DFT results

Q: What does PBE0 give for stibnite antimony trisulfide (remark: without LO-TO splitting)?
A: The top optical phonon is 363 cm-1.

Q: What does revPBE give for YNiAl2 [Cmcm, #63]?
A: The lattice constant a is 4.080 Å, the lattice constant b is 10.342 Å and the lattice constant c is 6.921 Å.

Q: What does DFT-LDA give for filled skutterudite PrRu4P12?
A: The elastic constant C33 is 330 GPa, the elastic constant C44 is 110 GPa and the elastic constant C66 is 110 GPa.

Q: What does AM05 give for L12 TaRh3 [Pm-3m]?
A: The net moment is 0.00 μB/atom.

Q: What does rVV10 give for CeRu2Si2 [I4/mmm, #139]?
A: The elastic constant C33 is 212 GPa, the elastic constant C44 is 70.8 GPa and the elastic constant C66 is 110 GPa.
In experiments on it, the C33 is 121.5 GPa (tetragonal ThCr2Si2-type, 300 K, elastic constants reported in earlier work).

Task: estimate the PET-OMATPES (a learned potential that was trained on r²SCAN), at its own relaxed structure and not DFT's result for γ-CuI [F-43m].
Answer: energy of formation -0.21 eV/atom
As measured, CuI (F-43m) has a formation enthalpy of -67.8 kJ/mol (298.15 K).

Task: estimate the vdW-DF3-opt2 result for Ti2AlC MAX phase [P63/mmc] (remark: without LO-TO splitting).
Answer: top optical phonon 652 cm-1

Q: What does vdW-DF3-opt2 give for BaCuSeF [P4/nmm, #129]?
A: The volume is 20.1 Å³/atom.

Q: What does MS2 give for Hf2Au [I4/mmm]?
A: The volume is 19.7 Å³/atom.
In experiments on Hf2Au (I4/mmm), the volume is 20.19 Å³/atom (diffraction).

Task: estimate the r²SCAN+D4 result for potassium triborate [P21/c, #14].
Answer: energy of formation -2.60 eV/atom
Experiment gives K2B6O10 (phase not stated) a formation enthalpy of -1107.4 kcal/mol (polycrystal, 298 K, solution calorimetry).

Q: What does r²SCAN+D4 give for rhombohedral bismuth ferrite [R3c, #161]?
A: The elastic constant C33 is 158 GPa, the elastic constant C44 is 36.2 GPa and the elastic constant C66 is 51.6 GPa.
In the lab, BiFeO3 (R3c) shows a C44 of 40 GPa (by acoustic pump-probe spectroscopy, on a single crystal).

Q: What does HSEsol give for fcc copper?
A: The Debye temperature is 360 K.
Experiment gives Cu (Fm-3m) a Debye temperature of 310 K (fcc, 298 K).

Q: What does DFT (PBE) give for half-Heusler ZrCoSb?
A: The calculated least direct gap is 1.75 eV.

Q: What does r²SCAN0 give for brucite Mg(OH)2 [P-3m1]?
A: The isotropic shear modulus is 42.9 GPa, the isotropic Young's modulus is 102 GPa, the isotropic Poisson's ratio is 0.191, the elastic constant C11 is 179 GPa, the elastic constant C12 is 50.5 GPa and the elastic constant C13 is 13.2 GPa.
In the lab, Mg(OH)2 (P-3m1) shows a shear modulus of 35.8 GPa (Brillouin elastic constants), a C11 of 156.7 GPa (brucite, trigonal, single crystal, 300 K, Brillouin scattering), a C12 of 44.4 GPa (brucite (CdI2-type, trigonal), single crystal, 300 K, Brillouin spectroscopy) and a C13 of 12 GPa (brucite, trigonal, single crystal, 300 K, Brillouin scattering).

Q: What does PBE+D3 give for InSb2Se4Br [C2/m, #12]?
A: The lattice constant a is 20.692 Å, the lattice constant b is 4.011 Å, the lattice constant c is 11.851 Å and the cell angle β is 118.46 degrees.
Measurements on it find a = 20.772, b = 4.002, c = 11.939 Å (293 K, X-ray diffraction, on the paper's own axes).

Q: What does PBE0 give for inverse spinel nickel ferrite [Imma, #74] (remark: the highest of several in any direction)?
A: The LO phonon at Γ is 714 cm⁻¹.

Task: estimate the r²SCAN+D4 result for aragonite-type strontium carbonate.
Answer: elastic constant C33 111 GPa, elastic constant C44 39.9 GPa and elastic constant C66 28.9 GPa

Task: estimate the PBE0 result for CoS2 [Pa-3].
Answer: elastic constant C33 98.9 GPa, elastic constant C44 61.1 GPa and elastic constant C66 97.4 GPa

Task: estimate the LAK result for CsCl-type TlBr [Pm-3m].
Answer: isotropic shear modulus 8.98 GPa, isotropic Young's modulus 24.0 GPa, isotropic Poisson's ratio 0.336, elastic constant C11 40.6 GPa, elastic constant C12 16.2 GPa and elastic constant C13 16.2 GPa
Experimentally, it has a shear modulus of 8.8 GPa, a Young's modulus of 24 GPa, a Poisson's ratio of 0.32, a C11 of 37.6 GPa (cubic, single crystal, 298 K) and a C12 of 14.58 GPa (cubic, single crystal, 298 K).

Q: What does hybrid DFT (HSE06) give for monoclinic lithium zirconate [C2/c, #15]?
A: The calculated band gap is 5.59 eV.
Measurements on it find a smallest direct gap of 5.5 eV (powder, UV-vis diffuse reflectance).

Q: What does DFT (PBE) give for ZB indium arsenide?
A: The energy of formation is -0.24 eV/atom.
In experiments on it, the formation enthalpy is -60 kJ/mol (at 298 K, by tin solution calorimetry).

Task: estimate the DFT (PBEsol) result for Pd2TiIn [Fm-3m].
Answer: energy of formation -0.61 eV/atom

Task: estimate the B3LYP result for Na [Im-3m].
Answer: lattice constant a 4.199 Å
Measurements on it find a = 4.28 Å.

Q: What does hybrid DFT (HSE06) give for K3Cu3Th2S7 [Cmcm]?
A: The lattice constant a is 4.076 Å, the lattice constant b is 14.309 Å and the lattice constant c is 24.705 Å.

Q: What does revPBE give for MoSi2-type Hf2Cu [I4/mmm, #139]?
A: The volume is 19.2 Å³/atom.
In the lab, Hf2Cu (I4/mmm) shows a volume of 18.64 Å³/atom (diffraction).

Q: What does DFT (r2SCAN) give for Pb3BiV3O12 [Cc, #9]?
A: The volume is 16.6 Å³/atom.

Q: What does optB88-vdW give for Cs2Cd3Te4 [Ibam, #72]?
A: The calculated least direct gap is 1.51 eV.
As measured, it has a band gap of 2.45 eV (single crystal, direct, undoped).

Q: What does rVV10 give for lithium azide [C2/m, #12]?
A: The volume is 10.7 Å³/atom.

Q: What does optB88-vdW give for Pd2Si [P-62m]?
A: The lattice constant a is 6.527 Å and the lattice constant c is 3.540 Å.
Experimentally, it has a = 6.528, c = 3.437 Å (Fe2P type (C22), Si-rich limit).

Q: What does optB88-vdW give for RbBi2 [Fd-3m, #227]?
A: The longitudinal speed of sound is 2.44 km/s, the transverse speed of sound is 1.14 km/s and the Debye temperature is 115 K.
In the lab, RbBi2 (Fd-3m) shows a Debye temperature of 127 K (single crystal, calorimetric, low-temperature specific heat).

Task: estimate the rVV10 result for YNiGe3 [Cmmm, #65].
Answer: energy of formation -0.51 eV/atom

Q: What does HSE06+D3 give for scheelite-type calcium molybdate (remark: the highest of several in any direction)?
A: The LO phonon at Γ is 954 cm⁻¹.